First-principles data

MoPt4 [I4/m] by DFT (r2SCAN) => volume 15.2 Å³ per atom
WNiSi2 [Cm] by DFT (PBEsol) => volume 12.8 Å³ per atom
Ti4GaSn [C2/m] by PET-OMAD-S (machine-learned potential) => volume 16.8 Å³ per atom
LiAuS [Cmcm] by DFT (r2SCAN) (remark: doubtful: it relaxed to a cell whose proportions differ from the given one's by over 8%) => volume 20.4 Å³ per atom; vs experiment: LiAuS (Fddd): volume = 18.69 Å³/atom (153 K, diffraction)
Sc2SiGeO7 [Cm], -0.75% (001) biaxial strain by DFT (r2SCAN) => volume 11.9 Å³ per atom
Al6PAs5 [C222], -1.5% (001) biaxial strain by DFT (r2SCAN) => volume 22.1 Å³ per atom
Cu2SiS3 [Cmc21], uniaxial strain ε = -2% along [100] by DFT (PBEsol) => volume 16.9 Å³ per atom
Y3RhAl3Sn2 [P-62m] by hybrid DFT (HSE06) => volume 21.6 Å³ per atom
zinc-blende ZnS [F-43m], uniaxial strain ε = +2% along [110] by Stillinger-Weber (force field) => volume 19.9 Å³ per atom; vs experiment: unstrained ZnS (F-43m): volume = 19.78 Å³/atom (diffraction)
KSePS [Cc] by MACE-MPA-0 (machine-learned potential) => volume 31.1 Å³ per atom
CaIn2PbBr6 [R3], uniaxial strain ε = -1.5% along [0001] by DFT (r2SCAN) => volume 36.7 Å³ per atom
aluminum monotelluride [Fm-3m], uniaxial strain ε = -1.5% along [001] by DFT (PBEsol) => volume 24.1 Å³ per atom